Simulation summary

Within PET-OMAD-S (machine-learned potential), δ-hafnium nitride is found to have a cell volume per atom of 11 Å³ per atom. As measured, it has a volume of 11.53 Å³/atom (diffraction). 3R-molybdenum diselenide was studied in MACE-MPA-0+D3(BJ) (machine-learned potential), where its cell volume per atom equals 20 Å³ per atom. FeAsS (P21/c) was studied in MACE-MPA-0 (machine-learned potential), where its cell volume per atom equals 14 Å³ per atom. As measured, it has a volume of 14.62 Å³/atom (diffraction). ordered SnAs0.25P0.75 (Pm-3m, #221) was studied in GGA-PBE, where its cell volume per atom equals 23 Å³ per atom. Ga4Sb3Bi (Pmm2, #25) was studied in GGA-PBEsol, where its cell volume per atom equals 29 Å³ per atom. orthorhombic germanium monosulfide was studied in rVV10, where its cell volume per atom equals 22 Å³ per atom. In experiments on it, the volume is 20.54 Å³/atom (diffraction). Within optB88-vdW, bcc titanium is found to have a cell volume per atom of 17 Å³ per atom. Experimentally, it has a volume of 17.68 Å³/atom (298 K, diffraction). ordered Ga0.25Sc0.625In0.125N (P1, #1) was studied in PET-MAD-S 1.6+D3(BJ) (machine-learned potential), where its cell volume per atom equals 13 Å³ per atom. Within rev-vdW-DF2, Ge2SbBiS5 (P3m1, #156) is found to have a cell volume per atom of 23 Å³ per atom. HfZrCO (R3m, #160) was studied in GGA-PBEsol, where its cell volume per atom equals 12 Å³ per atom. ordered Cd0.75Hg0.25Te0.25S0.75 (Cm, #8) was studied in Stillinger-Weber (force field), where its cell volume per atom equals 27 Å³ per atom. marcasite-type RuAs2 (Pnnm) was studied in PET-OMat-S (machine-learned potential), where its cell volume per atom equals 17 Å³ per atom. Experiment gives it a volume of 16.61 Å³/atom (diffraction).